According to r²SCAN+rVV10, LiSbSeS in Pnma, orthorhombic has a heat of formation of -0.76 eV/atom. At the r2SCAN level, CaCuAl in Pbcm shows a net magnetic moment μ of 0.00 Bohr magnetons per atom. At the r2SCAN level, Zr3N4 in P63/m shows a bulk modulus K of 183 GPa. In experiments on Zr3N4 (I-43d), the bulk modulus is 213 GPa (equation of state). According to HSE06, Zn4Be6Ge3Si7N20 in Pc, monoclinic has a calculated Eg (direct) of 5.57 eV, a ρ of 4.48 g/cm3 and an energy relative to the most stable decomposition products of 41 meV atom⁻¹. According to r2SCAN, Ca2MnN3 in C2/c, monoclinic has a largest atomic magnetic moment of 1.27 Bohr magnetons, a saturation magnetisation μ_0M_s of 0.00 T and an energetic preference for ferromagnetism over the lowest-lying alternative ordering of -42.4 meV per magnetic atom. At the HSE06+D3 level, Mg4CdTe5 in I-4m2, tetragonal shows a calculated Eg (direct) of 3.01 eV, a calculated band gap including spin-orbit coupling of 2.73 eV, a ρ of 4.36 g/cm3 and an energy relative to the most stable decomposition products of 56 meV atom⁻¹. At the r2SCAN level, LiNi8Ga3O16 in C2, monoclinic shows a V/N of 9.7 Å³/atom. According to r2SCAN, IrRe2O6 in P42/mnm, tetragonal has a V/N of 10.8 Å³/atom. At the r2SCAN level, the (210) surface of TaOsB in Pnma shows a work function Φ of 4.61 eV. At the r²SCAN+rVV10 level, InGa3Te4 in Pm shows a V/N of 31.8 Å³/atom. According to PBE0, ZrO(OH)2 in P21/c, monoclinic has a calculated Eg (direct) of 6.91 eV, a ρ of 4.35 g/cm3 and an energy relative to the most stable decomposition products of 65 meV atom⁻¹. As measured, ZrO(OH)2 (phase not stated) has a density of 3.25 g/cm³. According to r²SCAN+rVV10, Ba5SiB2N6 in Imm2 has a V/N of 19.9 Å³/atom. At the HSE06 level, AgMg6GaS8 in Cm, monoclinic shows a net magnetic moment μ of 0.00 Bohr magnetons per atom. At the r²SCAN+rVV10 level, Mg2BN2Br in P-6m2, hexagonal shows a calculated Eg (direct) of 1.75 eV. According to r2SCAN, La2Si2O7 in P21/c has a calculated bandgap of 5.16 eV. At the r2SCAN level, Na5Au3Hf4O12 in P-62m shows a net magnetic moment μ of 0.00 Bohr magnetons per atom. At the r2SCAN level, UNbB2 in Cmcm, orthorhombic shows a ρ of 10.46 g/cm3, an energy relative to the most stable decomposition products of 297 meV atom⁻¹, an atomisation energy per atom of 6.45 eV/atom and a density of states at the Fermi level of 0.64 per eV per atom. According to r2SCAN, In3Te2Se in C2/m, monoclinic has a ρ of 5.32 g/cm3, an energy relative to the most stable decomposition products of 19 meV atom⁻¹ and an atomisation energy per atom of 2.90 eV/atom. According to the study of a defect in DD-RSH-CAM (with r²SCAN's lattice and size correction), the point defect H_i in InAlO3 in Pnma, orthorhombic has a DD-RSH-CAM formation energy of H_i⁺ at the VBM referenced to H2 gas of -3.84 eV. At the r²SCAN+rVV10 level, PdSeS in P21/c, monoclinic shows a calculated bandgap of 0.12 eV. Measurements on PdSeS (alloy, Pbca) find a band gap of 0.65 eV. According to r²SCAN+rVV10, matlockite-type DyOCl has a bulk modulus K of 93 GPa. At the r2SCAN level, Sc7As3Se in P3m1 shows a shear modulus μ of 39 GPa and a modulus of elasticity in tension of 98 GPa. According to r2SCAN, orthorhombic NbO(PO4) in Pnma, orthorhombic has a bulk modulus K of 60 GPa. According to r²SCAN+rVV10, against HSE06's band edges, the point defect Pd_Ag in AgCdBeBS4 in I-4, tetragonal has a depth of the donor charge transition level from the CBM of 2.59 eV, an acceptor level above the VBM of 1.95 eV, a distance of the deepest charge transition level from the closer band edge of 1.26 eV, an acceptor PL peak energy of 1.53 eV and a classical carrier capture barrier ΔEb of 1.36 eV. At the r2SCAN level, RbHf4Ta2N9(010) surface in Cmmm, orthorhombic shows a work function Φ of 3.94 eV. At the HSE06 level, BaBi2O6 in P63/mcm shows a heat of formation of -1.32 eV/atom. According to HSEsol, HgOS in P63, hexagonal has a heat of formation of -0.68 eV/atom. At the QSGW level, SbO(PO4) in C2/c, monoclinic shows a calculated bandgap of 7.43 eV. At the r2SCAN level, IrOs2O6 in Pnnm, orthorhombic (remark: the magnetic order is undecided) shows a largest atomic magnetic moment of 0.19 Bohr magnetons, a saturation magnetisation μ_0M_s of 0.00 T, a magnitude of the spin polarisation of the Fermi-level density of states of 0.00 % and an energetic preference for ferromagnetism over the lowest-lying alternative ordering of -1 meV per magnetic atom. According to r²SCAN+rVV10, Sr3AlN3(100) surface in Cmce, orthorhombic has an ionisation energy of 1.83 eV. At the r²SCAN+rVV10 level, the point defect V_I^{0} in La6PdI8 in R-3, rhombohedral (at the I-rich extreme) shows a ΔEf of 3.02 eV. According to r2SCAN, KZnP(11-24) surface in P63/mmc, hexagonal has an ionisation energy of 3.64 eV.